First-principles data

We ran HSE on Eu2AsCl (R-3m) and found that its HSE06 maximum zone-center phonon frequency without the non-analytical term correction is 164 cm⁻¹, its dS/dΩ of the strongest Raman line with ω > 50 cm⁻¹ (HSE06) is 2350.6 10⁻⁹ per cm and steradian, its total Raman dS/dΩ (HSE06, non-LO modes with ω > 50 cm⁻¹) is 2589.4 10⁻⁹ per cm and steradian, its integrated intensity of the strongest Raman mode normalized to the total spectral area, calculated with HSE06 is 91 % and its position of the strongest Raman peak (HSE06) is 118 cm⁻¹.
When MnO7Si2Sr2 (#113) is calculated with HSE, the HSE06 maximum zone-center phonon frequency without the non-analytical term correction is 1015 cm⁻¹, the HSE06 integrated intensity of the strongest infrared band is 1521 km/mol per formula unit, the summed intensity of all IR-active modes per unit volume with the HSE06 hybrid functional is 40.55 km/mol per Å³ and the fraction of the total IR intensity in the strongest line (HSE06) is 22 %.
We ran HSE on FeSeO4 (Cmcm) and found that its HSE06 maximum zone-center phonon frequency without the non-analytical term correction is 953 cm⁻¹, its dS/dΩ of the strongest Raman line with ω > 50 cm⁻¹ (HSE06) is 454.8 10⁻⁹ per cm and steradian, its total Raman dS/dΩ (HSE06, non-LO modes with ω > 50 cm⁻¹) is 1194.9 10⁻⁹ per cm and steradian and its integrated intensity of the strongest Raman mode normalized to the total spectral area, calculated with HSE06 is 38 %.
We ran HSE06+D3 on HfO3Pb (#148) and found that its HSE06 maximum zone-center phonon frequency without the non-analytical term correction is 679 cm⁻¹, its fraction of the total IR intensity in the strongest line (HSE06) is 41 %, its HSE06 integrated intensity of the strongest infrared band is 2176 km/mol per formula unit, its summed intensity of all IR-active modes per unit volume with the HSE06 hybrid functional is 66.23 km/mol per Å³ and its wavenumber of the most intense infrared band calculated with HSE06 is 395 cm⁻¹.
When CrLaMnO8Sr3 (#38) is calculated with HSE, the HSE06 maximum zone-center phonon frequency without the non-analytical term correction is 806 cm⁻¹, the HSE06 integrated intensity of the strongest infrared band is 2898 km/mol per formula unit, the summed intensity of all IR-active modes per unit volume with the HSE06 hybrid functional is 76.93 km/mol per Å³, the fraction of the total IR intensity in the strongest line (HSE06) is 21 % and the wavenumber of the most intense infrared band calculated with HSE06 is 370 cm⁻¹.
When cubic O7V2Zr (#205) is calculated with HSE, the HSE06 maximum zone-center phonon frequency without the non-analytical term correction is 1071 cm⁻¹, the HSE06 integrated intensity of the strongest infrared band is 10822 km/mol per formula unit, the summed intensity of all IR-active modes per unit volume with the HSE06 hybrid functional is 117.63 km/mol per Å³, the fraction of the total IR intensity in the strongest line (HSE06) is 52 % and the wavenumber of the most intense infrared band calculated with HSE06 is 800 cm⁻¹. In the lab, it shows a highest zone-centre phonon of 1023 cm⁻¹ (powder, 295 K, Raman).
When CaCo2O4 (#62) is calculated with HSE, the HSE06 maximum zone-center phonon frequency without the non-analytical term correction is 708 cm⁻¹, the HSE06 integrated intensity of the strongest infrared band is 1070 km/mol per formula unit, the summed intensity of all IR-active modes per unit volume with the HSE06 hybrid functional is 58.73 km/mol per Å³, the fraction of the total IR intensity in the strongest line (HSE06) is 28 % and the wavenumber of the most intense infrared band calculated with HSE06 is 612 cm⁻¹.
When MnNiO4Ti (#95) is calculated with HSE, the HSE06 maximum zone-center phonon frequency without the non-analytical term correction is 715 cm⁻¹, the HSE06 integrated intensity of the strongest infrared band is 887 km/mol per formula unit, the summed intensity of all IR-active modes per unit volume with the HSE06 hybrid functional is 85.18 km/mol per Å³ and the fraction of the total IR intensity in the strongest line (HSE06) is 14 %.